r2SCAN run on La2Ag2O2TeS [P4mm] finished: m* of holes parallel to the (001) plane = 0.44 m_e, m*h,∥c = 2.0 m_e
r2SCAN run on Zr2RhIrBi2 [Pm] finished: electron occupation of the 4d subshell per zirconium atom = 3.0, centroid of the occupied Zr 4d PDOS (E_VBM = 0) = -2.09 eV, electron occupation of the 4d subshell per rhodium atom = 8.4, centroid of the occupied Rh 4d PDOS (E_VBM = 0) = -2.56 eV, electron occupation of the 5d subshell per iridium atom = 8.1, centroid of the occupied Ir 5d PDOS (E_VBM = 0) = -2.71 eV
r²SCAN+rVV10 run on AuIn5Se8 [C2] finished: electron occupation of the 5d subshell per gold atom = 9.7, centroid of the occupied Au 5d PDOS (E_VBM = 0) = -2.94 eV, electron occupation of the 5s subshell per indium atom = 1.0, centroid of the occupied In 5s PDOS (E_VBM = 0) = -6.54 eV, electron occupation of the 5p subshell per indium atom = 1.6, electron occupation of the 4p subshell per selenium atom = 4.5
r2SCAN run on Y3Pd2Zn3 [P-62m] finished: CIELAB lightness = 78, a* = 4, yellowness (b*) = 3, chroma C* = 5
r²SCAN+rVV10 run on AgTeSe [I4mm] finished: density of states at the Fermi level with spin-orbit coupling = 0.40 per eV per atom
r²SCAN+U run on BaYPuO6 [P-31c] finished: magnetic moment per atom = 0.11 Bohr magnetons per atom
r2SCAN run on Hf3Ru2Cu [P4/mmm] finished: ρ × λ (worst axis) = 19.8 ×10⁻¹⁶ Ω m²
r²SCAN+rVV10 run on Y5SiBi2 [Pnma] finished: μ_0M_s = 0.052 T, DOS spin polarization at EF = -11 %
r2SCAN run on Rh2Al [Cmcm] finished: bare Drude plasma energy = 4.63 eV, minimum Drude plasma frequency over polarization directions = 3.63 eV, energy of the lowest-lying plasmon = 17.80 eV, −ε1/ε2 at 633 nm = 0.47, solar absorptance of an opaque sample = 34 %, VLT (10 nm film) = 23 %
r²SCAN+rVV10 run on C16H12F16I2N2 [P-1] finished: energy above the hull (EAH) = 309 meV atom⁻¹, energy of cohesion = 4.47 eV per atom, ρ = 2.37 g/cc, DFT+SOC formation energy = -0.761 eV per atom
r2SCAN run on jalpaite (Ag3CuS2) finished: average volume per atom = 18.3 A^3/atom [measured: volume 18.41 Å³/atom (diffraction)]
r2SCAN run on MgCoRuSi [F-43m] finished: elastic constant C11 = 317 GPa, elastic constant C12 = 97.4 GPa, elastic constant C44 = 98.3 GPa
r2SCAN run on Mg2PaPuO8 [Cmmm] finished: n-type DOS effective mass = 10 m_e, conduction-band effective DOS at room temperature = 8e+20 cm^-3, energy distance to the next-lowest conduction band with the same spin orientation = 0.02 eV, effective hole mass = 1.5 m_e, density of states effective mass of holes = 5.8 m_e, effective DOS Nv (T = 300 K) = 3.5e+20 cm^-3
r2SCAN run on Lu6FeSb2 [P-62m] finished: Im ε_inter at ħω = 3 eV = 12, Im ε_inter at ħω = 5 eV = 8.7
HSE06 run on Sr2GaTaO6 [Fm-3m] finished: calculated VBM–CBM gap = 5.59 eV
r2SCAN run on Pt3ZnB [R-3m] finished: density of states at the Fermi level = 0.17 per eV per atom